Calculated properties

Task: estimate the r2SCAN+rVV10 result for Ba₂NiH₆ (barium nickel hydride) (space group C2/m, monoclinic).
Answer: mean atomic volume 14.5 Å^3/atom

Task: estimate the r2SCAN result for K2Ba2Pt (space group P-3m1).
Answer: mean atomic volume 57.2 Å^3/atom

Q: What does r2SCAN give for LaPtSb (lanthanum platinum antimonide) (space group P6₃mc, hexagonal)?
A: The mean atomic volume is 25.5 Å^3/atom.

Q: What does r2SCAN give for Hf2ZrS6 (space group C2/m)?
A: The mean atomic volume is 23.7 Å^3/atom.

Q: What does r2SCAN+D4 give for fluorite-type F₂Hg?
A: The mean atomic volume is 14.1 Å^3/atom.
Experimentally, it has a volume of 14.17 Å³/atom (diffraction).

Task: estimate the r2SCAN+rVV10 result for Pt2Te3 (space group R-3m).
Answer: mean atomic volume 24.0 Å^3/atom
When it is measured, the volume is 23.54 Å³/atom (diffraction).

Task: estimate the r2SCAN result for LiAlC (lithium aluminum carbide) (space group R-3m, rhombohedral).
Answer: mean atomic volume 10.3 Å^3/atom

Q: What does r2SCAN+rVV10 give for NaZn2GaTe4 (space group I-42m)?
A: The mean atomic volume is 30.7 Å^3/atom.

Q: What does r2SCAN+rVV10 give for CdAu2Se4 (space group P-4)?
A: The mean atomic volume is 25.9 Å^3/atom.

Task: estimate the r2SCAN result for Hf₂O (hafnium oxide) (space group P-3m1, trigonal).
Answer: mean atomic volume 15.2 Å^3/atom

Task: estimate the HSE06 result for AgAuO₂ (silver gold oxide) (space group P2₁/c, monoclinic).
Answer: mean atomic volume 14.8 Å^3/atom

Q: What does r2SCAN+rVV10 give for Li₂ThCl₆ (lithium thorium chloride) (space group P312, trigonal)?
A: The mean atomic volume is 24.1 Å^3/atom.

Task: estimate the HSE06 result for GePtSe (space group Pca2₁, orthorhombic).
Answer: mean atomic volume 18.3 Å^3/atom
Experimentally, GePtSe (Pca21) has a volume of 18.24 Å³/atom (diffraction).

Q: What does r2SCAN give for Zr2CuSb3 (space group P-4m2)?
A: The mean atomic volume is 22.2 Å^3/atom.
Measurements on Zr2CuSb3 (P-4m2) find a volume of 22.51 Å³/atom (diffraction).

Q: What does HSE06 give for S₂SbTl (space group R-3m, rhombohedral)?
A: The mean atomic volume is 26.0 Å^3/atom.
In the lab, S2SbTl (P-1) shows a volume of 26.66 Å³/atom (diffraction).

Q: What does r2SCAN give for Li2Ca(O2)2 (space group Pnnm)?
A: The mean atomic volume is 11.2 Å^3/atom.